Computed values

DFT-PBE predicts that ScGaZnO4 (space group R3m, #160) has an energy of formation of -2.35 eV per atom.
HSE06@PBE predicts that NaTlO2 (space group R-3m, #166) has a calculated smallest direct gap of 1.877 eV.
PET-OMAD-S (machine-learned potential) predicts that Sr2HfTiO6 (space group P4/mmm) (+3% biaxial strain in the (110) plane) has an energy relative to the unstrained cell of 24.79 meV/atom and a mean in-plane stress, positive in tension of 9.739 GPa.
DFT-PBE gives InGa4P3As2 (space group R3m, #160) (+2% uniaxial deformation along [0001]) a lattice constant a of 4.004 Å, a lattice constant c of 50.50 Å, a density of 4.523 g/cm³, a mean distance to the nearest neighbour of 2.455 Å, a shortest distance from P to its first shell of neighbours of 2.415 Å and a longest distance from P to its first shell of neighbours of 2.602 Å.
DFT-r2SCAN gives a nanosheet of NbSe2 (niobium diselenide) a work function of 5.01 eV.
DFT-PBE predicts that RuCo2Si6 (space group P-3m1, #164) (P = 5 GPa) has a volume of 13.3 Å³ per atom.
MACE-MPA-0 (machine-learned potential) predicts that FeMn2PtNi4 (space group P4mm, #99) (remark: without LO-TO splitting) has a top optical phonon of 234 cm⁻¹.
DFT (LDA) predicts that NbMoN2 (space group P-3m1, #164) (-1.5% uniaxial deformation along [0001]) has a density of states within about 0.2 eV of the Fermi level of 0.393 states/eV per atom and a mean Fermi velocity of 6.033 10⁵ m/s.
DFT-r2SCAN gives GeSiO4 (space group P2, #3) (under uniaxial strain of -1.5% in the [001] direction, other dimensions fixed) (remark: without LO-TO splitting) a top optical phonon of 1118 cm⁻¹.
When WS2 (P63/mmc) at ambient pressure is measured, the highest zone-centre phonon is 438.3 cm⁻¹ (powder, 300 K, infrared reflectance). PET-OMAD-S+D3(BJ) (machine-learned potential) gives 3R-tungsten disulfide (P = 1 GPa) (remark: without LO-TO splitting) a top optical phonon of 438 cm⁻¹.
PET-MAD-S 1.6+D3(BJ) (machine-learned potential) predicts that Ca2SnO4 (calcium orthostannate) (space group Pbam, #55) (remark: without LO-TO splitting) has a top optical phonon of 616 cm⁻¹.
SevenNet-0 (machine-learned potential) predicts that GeSe2 (germanium diselenide) (space group Fdd2, #43) (under biaxial strain of +0.75% in the (001) plane) (remark: doubtful: it relaxed to a cell whose proportions differ from the given one's by over 8%) has an energy relative to the unstrained cell of 0.190 meV/atom and a mean in-plane stress, positive in tension of 0.109 GPa.
DFT-PBEsol gives BaSrZr2O6 (space group Pmm2, #25) (remark: without LO-TO splitting) a top optical phonon of 750 cm⁻¹.
DFT-PBEsol predicts that B1 lithium chloride (under biaxial strain of +1.5% in the (110) plane) has a mean electron mass of 0.46 electron masses.
DFT (LDA) gives Pd2AuHg (space group Fm-3m) a lattice constant a of 6.353 Å, a density of 15.81 g/cm³ and a mean distance to the nearest neighbour of 2.751 Å.
SCAN gives BAl2As2Sb (space group P3m1, #156) a density of states within about 0.2 eV of the Fermi level of 0.078 states/eV per atom.
HSEsol gives SnHf2SiO8 (space group Cmm2, #35) a calculated band gap of 4.61 eV.
rVV10 gives W3MoSe8 (space group Imm2, #44) (-3% uniaxial deformation along [001]) a hole mass (harmonic mean over directions) of 1.000 m_e, an energy relative to the unstrained cell of 10.34 meV/atom and a uniaxial stress, positive in tension of -5.259 GPa.
DFT-r2SCAN predicts that HfTi6N7 (space group I4/mmm, #139) (under biaxial strain of -2% in the (001) plane) has a density of states within about 0.4 eV of the Fermi level of 0.393 states/eV per atom, an energy relative to the unstrained cell of 18.16 meV/atom and a mean in-plane stress, positive in tension of -15.46 GPa.
DFT-HSE06 predicts that SnGeTe2 (space group R-3m, #166) (under biaxial strain of +2% in the (11-20) plane) has a calculated band gap of 0.22 eV.
DFT-PBE gives CrFeO3 (space group R3c, #161) (remark: doubtful) a hole mass (harmonic mean over directions) of 2.383 m_e.
DFT-PBE gives VNi3GeSi3 (space group Pm, #6) a density of states within about 0.2 eV of the Fermi level of 0.514 states/eV per atom.
PET-OMAD-S (machine-learned potential) predicts that Zn6Se5Te (space group R3, #146) has an energy of formation of -0.61 eV per atom.
DFT-PBE predicts that SnSiO4 (space group C2/c, #15) (remark: doubtful: it includes the strain energy of another functional's geometry) has an energy of formation of -1.93 eV per atom.